Calculated properties

cesium hexachlorocerate(IV) (Cs2CeCl6) (space group Fm-3m) | HSE06 | calculated VBM–CBM gap: 3.35 eV
CuNb10Ti (space group P4mm) | PBEsol | ω_log: 13.6 meV | clean-limit London penetration depth: 52 nm | ξ_0 (clean limit): 15 nm | relative width of the superconducting gap distribution on the Fermi surface: 25 % | λ⟨ω²⟩: 360 meV²
CsZn4P3 (space group P4/mmm) | r²SCAN, averaged at 300 K | average effective mass of holes: 0.65 m_e
Ag3Br4Cu (space group Pm-3m) | r²SCAN+rVV10, averaged at 300 K | average effective mass of holes: 1.18 m_e
AgRh(CO3)2 (space group P-3c1) | r²SCAN+D4 | volumetric mass density: 4.82 g/cc | formation energy ΔE_cp relative to the most competing phases: 62 meV per atom
Cs2I6SbTl (space group Fm-3m) | HSE06 | calculated lowest direct bandgap: 1.38 eV | volumetric mass density: 4.39 g/cc | formation energy ΔE_cp relative to the most competing phases: 24 meV per atom
strontium tetraborate (SrB4O7) (space group Pmn21) | HSE06 | calculated VBM–CBM gap: 9.22 eV [experimental value: optical gap = 10.33 eV (orthorhombic Pmn21, optical absorption edge)]
MgSc2O4 (space group Fd-3m) | HSE06 | calculated lowest direct bandgap: 5.73 eV